We ran SevenNet-0+D3(BJ) (machine-learned potential) on GaAlN2 (space group Cm) and found that its cell volume per atom is 10.9 Å³/atom. We ran DFT (LDA) on AgAl2Cu (space group P-6m2) and found that its cell volume per atom is 14.4 Å³/atom. We ran DFT-PBEsol on AlAs6Ga6Sb (space group Cm) (at 1 GPa) and found that its cell volume per atom is 23.5 Å³/atom. When Ba2NbO6Pb (space group P4/mmm) is calculated with DFT-PBEsol, the cell volume per atom is 15.3 Å³/atom. When Sn2S3Se (space group Pmc21) is calculated with PBE+D3(BJ), the cell volume per atom is 23.4 Å³/atom. When Al4CoLa (space group Pmma) (-2.4% axial strain in the [001] direction) is calculated with DFT-PBEsol, the cell volume per atom is 17.5 Å³/atom. Measurements on unstrained Al4CoLa (Pmma) find a volume of 18.40 Å³/atom (diffraction). We ran AM05 on CHfNZr (space group P-6m2) (ε_biax = -2% in the (0001) plane) and found that its cell volume per atom is 11.7 Å³/atom. We ran PBE+D3(BJ) on AlGaSb2 (space group P3m1) and found that its cell volume per atom is 28.9 Å³/atom. We ran vdW-DF-cx on Cl8NbSb (space group C2/m) (at 0.5 GPa) and found that its cell volume per atom is 26.1 Å³/atom. We ran DFT-PBE on wurtzite aluminum antimonide (ε_biax = +0.5% in the (0001) plane) and found that its cell volume per atom is 30.5 Å³/atom. Measurements on unstrained AlSb (F-43m) find a volume of 28.86 Å³/atom (diffraction). When GeO8Si2Zr (space group C2) (ε_biax = -1.5% in the (100) plane) is calculated with DFT-PBEsol, the cell volume per atom is 16.3 Å³/atom. We ran DFT-PBEsol on Br6Cs2CuSc (space group P4/mmm) and found that its cell volume per atom is 30.4 Å³/atom.